{"formula": "Ne", "sg": "Fm3̄m, No. 225", "lab value": "Ne (solid, Fm-3m): electron mass 0.5 m_e (from Wannier series of Xe impurity, impurity exciton spectra)", "xc": "optB86b-vdW", "m_e* [m₀]": 0.77}
{"formula": "InS", "sg": "P-3m1", "lab value": "InS (β, orthorhombic): smallest direct gap 2.58 eV", "xc": "HSE06+D3", "calculated direct band gap [eV]": 1.677, "Hill shear modulus [GPa]": 13.76, "Hill-averaged Young's modulus [GPa]": 34.68, "C11 [GPa]": 83.76, "C12 [GPa]": 27.02, "C13 [GPa]": 8.37}
{"formula": "Ni3Co7", "sg": "C2/m", "xc": "EAM (force field)", "bulk modulus B [GPa]": 179}
{"formula": "D022 Al₃Nb", "case": "+1% biaxial strain in the (110) plane", "xc": "v2-sregTM", "density of states within about 0.2 eV of the Fermi energy [states/eV per atom]": 0.164, "average Fermi velocity [10⁵ m/s]": 2.856}
{"formula": "HfO2", "sg": "P42/nmc", "lab value": "HfO2 (P21/c): volume 11.53 Å³/atom (diffraction)", "xc": "DFT (r2SCAN)", "mean atomic volume [Å3/atom]": 10.9}
{"formula": "GaIn₂Zn₂Ge", "sg": "P1, No. 1", "case": "+1.6% biaxial strain in the (001) plane", "xc": "DFT-PBEsol", "density of states within about 0.2 eV of the Fermi energy [states/eV per atom]": 0.340, "strain energy E_s [meV per atom]": 3.277, "mean in-plane stress (negative in compression) [GPa]": 1.596}
{"formula": "NiFe₂", "sg": "P3̄m1, No. 164", "case": "-1% biaxial strain in the (11-20) plane", "xc": "EAM (force field)", "mean atomic volume [Å3/atom]": 10.8}
{"formula": "Ni₄Zr₃Ge₄", "sg": "Immm, No. 71", "case": "-2.4% biaxial strain in the (001) plane", "xc": "DFT (r2SCAN)", "lattice constant a [Å]": 3.824, "b-axis lattice constant [Å]": 6.344, "c [Å]": 13.15, "density ρ [g/cc]": 8.319, "⟨d_NN⟩ [Å]": 2.463, "shortest center-to-vertex distance in the Ge coordination polyhedron [Å]": 2.350}
{"formula": "LaHI₂", "sg": "P6₃/mmc, No. 194", "xc": "vdW-DF", "direction-averaged hole mass m_h (harmonic mean) [m₀]": 1.594, "Hill shear modulus [GPa]": 10.13, "Hill-averaged Young's modulus [GPa]": 25.39, "C11 [GPa]": 58.03, "C12 [GPa]": 15.77}
{"formula": "In₃PAsSb", "sg": "Pm, No. 6", "case": "-1.2% uniaxial strain along [100]", "xc": "SOGGA", "remark": "doubtful", "imaginary refractive index (589 nm)": 1.540}
{"formula": "InCdCsP₂", "sg": "C2/m, No. 12", "xc": "DFT-PBEsol", "direction-averaged hole mass m_h (harmonic mean) [m₀]": 0.746}
{"formula": "ordered Ga₀.₅Al₀.₅N", "sg": "Cm, No. 8", "case": "+0.75% biaxial strain in the (100) plane", "xc": "AM05", "calculated energy band gap [eV]": 2.87}